DFT results

Compound & Space group & Case & Method & Remark & Result & observed \\
\hline
Zr$_{2}$MoAu & Fm$\bar{3}$m & - & EAM (force field) & - & aggregate compressional wave velocity V$_{P}$ 4.378 km/s; transverse elastic wave velocity in the polycrystal 1.592 km/s; Debye temperature from elastic wave velocities 197.0 K & - \\
KRhS2 & R-3m & - & PBEsol+DMFT & - & largest persistent d-electron local moment in the paramagnet 0.009 μB; maximum short-time (τ = 0) d-shell moment 1.150 μB & - \\
Hf$_{4}$AgGaN$_{2}$ & P$\bar{6}$m2 & - & PET-MAD-S 1.6 (machine-learned potential) & - & heat of formation -1.07 eV/atom & - \\
Ni$_{2}$In$_{2}$SnSb & P$\bar{4}$m2 & - & r²SCAN & - & c-axis resistivity–mean free path product 19.06 10⁻¹⁶ Ω m² & - \\
CdAs$_{2}$ & I4$_{1}$22 & - & HSE & - & theoretical band gap 0.93 eV & band gap 1.0 eV (approximate value, crystalline) \\
Al$_{2}$S$_{2}$ClBr & Cm & - & HISS+SOC & - & theoretical band gap 4.98 eV & - \\
BaSeO4 & I41/amd & on the lattice of SrSeO4 & r²SCAN & - & mean nearest-neighbour (NN) spacing 1.779 Å; avg. NN distance at the Ba site (8 neighbors) 2.611 Å & - \\
CsAuS$_{3}$ & C2/c & - & GGA-PBEsol & - & heat of formation -0.51 eV/atom & - \\
CsNaLi$_{2}$Sn$_{2}$S$_{4}$ & Cm & - & HSE & doubtful: it includes the strain energy of another functional's geometry & heat of formation -0.95 eV/atom & - \\
NaRa2O6Br & Fm-3m & -1.5% biaxial strain in the (001) plane & HSE & - & mean atomic volume 14.3 A^3/atom & - \\
ZnBi$_{2}$SnO$_{6}$ & R3 & - & r²SCAN & - & harmonic mean of the directional hole effective masses 2.177 m_e & - \\
A15 V$_{3}$Au & Pm$\bar{3}$n & +1.2% biaxial strain parallel to (001) & r²SCAN & - & mean atomic volume 14.4 A^3/atom & unstrained V3Au (Pm-3m): volume 15.57 Å³/atom (diffraction) \\
Ni2Ag2Zn & I4/mmm & - & WC & - & density of states within about 0.2 eV of the Fermi energy 0.398 states/eV per atom & - \\
ScLiS$_{2}$ & R3m & - & MACE-MPA-0 (machine-learned potential) & - & heat of formation -1.72 eV/atom & - \\
Pb$_{2}$SnSeTe$_{2}$ & Imm2 & - & LDA & - & heat of formation -0.36 eV/atom & - \\
Ca$_{4}$AsSeSCl & I$\bar{4}$m2 & - & r²SCAN & - & ε(0) 12.0 & - \\